Simulation summary

As measured, MgTiO3 (R-3) has a volume of 10.25 Å³/atom (diffraction). We ran rev-vdW-DF2 on geikielite (MgTiO3) in R-3 and found that its volume is 10.3 Å^3/atom.
When a (010) film of PdAuSn8 (about 12 Å thick (on the ordered crystal's own axes), with Bi for the outermost Sn) is calculated with DFT (r2SCAN) (remark: doubtful), the density of states within about 0.2 eV of the Fermi energy is 0.489 states/eV per atom.
When the (100) facet of HfTiO4 in C2/m (15.1 Å film) is calculated with RPBE, the CBM depth below vacuum is 3.37 eV.
We ran r2SCAN+D3(BJ) on the neutral point defect Va_S in orthorhombic SiS2 (36-atom cell) and found that its avg. 1NN radial relaxation around the defect (+ outward, − inward) is -0.025 angstrom and its largest displacement of a host atom is 0.338 angstrom.
When InSbSTe2 in R3m is calculated with PET-OMat-S+D3(BJ) (machine-learned potential), the ΔH_f is -0.23 eV per atom.
We ran DFT (PBEsol) on the (11-20) facet of TiAl in P-6m2 (4.3 Å film) and found that its work function Φ is 3.81 eV.
We ran DFT (LDA) on Fe2TeSe3 in Pm and found that its mixing enthalpy with respect to Pnnm FeTe2 and Pnnm FeSe2 is 37.75 meV atom⁻¹.
When Fe substituting for Co in H4CoO2Cl2 in C2/m (1 in 4) is calculated with PBEsol0, the calculated energy of the lowest unoccupied state relative to the highest occupied state is 3.913 eV, the total magnetization of the cell is 13 Bohr magnetons and the largest local magnetic moment (spin contribution) is 3.667 Bohr magnetons.
When the neutral point defect Va_Zn (site 1 of 2) in MgZn2Te3 in P-4m2 (24-atom cell) is calculated with DFT (PBEsol) (remark: doubtful), the total magnetization of the cell is 0.151 Bohr magnetons and the largest local magnetic moment (spin contribution) is 0.037 Bohr magnetons.
We ran PBE+D3(BJ) on HfSSe in P3m1 and found that its ΔH_f is -1.52 eV per atom.
We ran DFT (r2SCAN) on the (11-20) facet of YLuO3 in P3m1 (3.6 Å film) and found that its surface energy is 1.41 J/m2.
We ran PBE+D3(BJ) on a free-standing 2D crystal of YOI in P4/nmm (3 layers) and found that its mean distance to the closest neighbouring atom is 2.613 angstrom, its thickness between the outermost atoms is 24.26 angstrom and its mean interlayer distance is 9.131 angstrom.